minium (Pb₃O₄) by PBE0 => formation energy -0.99 eV atom⁻¹ [experiment: formation enthalpy = -718.4 kJ/mol (minium, tetragonal, 298 K)]
hedenbergite (FeCaSi₂O₆) by HSE => unit cell dimension a 9.870 Å, b-axis lattice constant 9.059 Å, c 5.270 Å, β angle 105.15 ° [experiment: a = 9.845, b = 9.029, c = 5.245 Å (single crystal, 298 K, single-crystal X-ray diffraction, on the paper's own axes)]
B2 CoTi (space group Pm3̄m, No. 221) by MS2 => unit cell dimension a 2.984 Å [experiment: a = 2.991 Å]
UO (space group Fm3̄m, No. 225) by AM05 => unit cell dimension a 4.784 Å [experiment: a = 4.93 Å (cF8)]
Zn₃P₂S₈ (space group P4̄n2, No. 118), at the r²SCAN equilibrium geometry by G₀W₀@r²SCAN => calculated band gap Eg 4.12 eV [experiment: band gap = 3.12 eV (optical)]
tetragonal Mo₂N by revTPSS => Mo spin moment 0.00 Bohr magnetons
CdTm₂S₄ (space group Fd3̄m, No. 227) by vdW-DF-cx => formation energy -1.73 eV atom⁻¹
monazite LaPO₄ by RPBE => rigidity modulus μ of the isotropic aggregate 39.3 GPa, tensile modulus (isotropic) 102 GPa, isotropic Poisson's ratio 0.302, elastic constant C11 202 GPa, elastic constant C12 67.5 GPa, elastic constant C13 66.4 GPa [experiment: shear modulus = 52 GPa (monazite), Young's modulus = 133 GPa (polycrystal), Poisson's ratio = 0.28 (monazite)]
FeCr2O4 (space group Fd-3m) by r²SCAN+rVV10 (remark: in its own antiferromagnetic order) => net spin moment 0.00 μB/atom [experiment: saturation moment per atom = 0.11 μB (spinel)]
HgF (space group I4/mmm, No. 139) by PET-MAD (a learned potential that was trained on r²SCAN), at its own relaxed structure and not DFT's => formation energy -1.37 eV atom⁻¹ [experiment: formation enthalpy = -485.34 kJ/mol for Hg2F2 (298 K)]
BiTlS₂ (space group R3̄m, No. 166) by r²SCAN => formation energy -0.49 eV atom⁻¹
Au₂Lu (space group I4/mmm, No. 139) by BEEF-vdW => unit cell dimension a 3.713 Å, c 9.090 Å [experiment: a = 3.623, c = 8.875 Å (MoSi2 type)]